Simulation summary

In experiments on Au (Fm-3m), the volume is 16.96 Å³/atom (diffraction). LAK gives face-centered cubic Au a V/N of 19.2 Å³ per atom.
DFT-PBEsol gives HfTiSi3Ge [Cm, #8] a V/N of 15.3 Å³ per atom.
MACE-MPA-0 (machine-learned potential) gives RhNiAl2 [P4/mmm, #123] a V/N of 12.8 Å³ per atom.
MACE-MPA-0 (machine-learned potential) gives RuCoNi2Si8 [R-3m, #166] ((11-20) biaxial strain, ε = +2.4%) a V/N of 13.9 Å³ per atom.
DFT-PBEsol predicts that HfSi2N3 [I4/mmm, #139] has a V/N of 10.4 Å³ per atom.
revPBE predicts that Ge4SnSiN8 [R3m, #160] ((0001) biaxial strain, ε = -1%) has a V/N of 10.5 Å³ per atom.
PET-OMat-S (machine-learned potential) gives Ir2PtNiSi4 [Pm, #6] a V/N of 14.3 Å³ per atom.
DFT-PBEsol gives CaAl2ZrO6 [P4/mmm] a V/N of 9.7 Å³ per atom.